Task: estimate the SevenNet-0 (machine-learned potential) result for CuIn2Bi (No. 160).
Answer: volume per atom 25.2 Å^3/atom

Task: estimate the PBEsol result for Ir2CoAl4 (No. 123).
Answer: magnetization M 0.06 μB per atom

Q: What does GW (G₀W₀@HSE06) give for SiSn (I-4) (+0.8% biaxial strain in the (001) plane)?
A: The theoretical minimum direct band gap is 1.524 eV.

Q: What does BEEF-vdW give for Fe3Ni (No. 10)?
A: The magnetization M is 2.12 μB per atom.

Task: estimate the GW (G₀W₀@PBEsol) result for Ge2H12B2N2 (No. 14) (at a pressure of 1 GPa).
Answer: theoretical band gap 5.64 eV

Q: What does LDA give for SrNbAsO2 (No. 123)?
A: The volume per atom is 16.7 Å^3/atom.

When unstrained NiSi2 (Fm-3m) is measured, the volume is 13.17 Å³/atom (diffraction).
Q: What does PBEsol give for fluorite-type nickel disilicide (+0.75% equibiaxial strain in (001))?
A: The volume per atom is 13.1 Å^3/atom.

Task: estimate the PET-OMat-S (machine-learned potential) result for CeAu2Si2 (No. 139).
Answer: ΔH_f -0.60 eV/atom

Task: estimate the MACE-MPA-0 (machine-learned potential) result for Lu4AuCu2Ga (No. 166) (keeping the Sc4AuCu2Ga lattice).
Answer: C44 48.58 GPa, Voigt-Reuss-Hill Poisson ratio ν_VRH 0.319, longitudinal wave velocity of the polycrystalline aggregate 4.066 km s⁻¹, transverse wave speed c_T in a polycrystalline solid 2.094 km s⁻¹ and θ_D from elastic constants 264.6 K

Q: What does SCAN give for Re2MoTe6 (No. 12) (keeping the Ta2MoTe6 lattice)?
A: The density of electronic states g(E) within roughly 0.2 eV on either side of the Fermi level is 0.801 states/eV per atom.

Q: What does r2SCAN-L give for CoWAs2 (No. 194)?
A: The ΔH_f is -0.08 eV/atom.

Q: What does PBEsol give for Ta4Cr3 (No. 139)?
A: The density of electronic states g(E) within roughly 0.2 eV on either side of the Fermi level is 1.112 states/eV per atom.

Q: What does QSGW give for ordered PbMgS0.5Se1.5 (No. 156)?
A: The theoretical band gap is 2.35 eV.

Q: What does HISS give for Ge2H8NO2P (No. 14)?
A: The theoretical minimum direct band gap is 5.013 eV.

Task: estimate the rVV10 result for TaMnCu6 (No. 123) (remark: without LO-TO splitting).
Answer: highest phonon wavenumber at q = 0 (without LO–TO splitting) 258 cm⁻¹

Task: estimate the r2SCAN result for Y5InN6 (No. 10).
Answer: volume per atom 14.4 Å^3/atom